We ran HISS on the point defect W_{Sn} in strontium orthostannate in Cmce, orthorhombic (1 in 4) and found that its calculated widest band gap in the vicinity of the Fermi level is 3.332 eV, its calculated occupied-unoccupied gap is 2.374 eV, its total spin magnetic moment of the cell is 2 Bohr magnetons and its max. atomic spin moment m_s is 1.083 Bohr magnetons. Measurements on undoped Sr2SnO4 (Cmce) find an optical gap of 4.6 eV (roughly, at an unstated temperature, by optical absorption).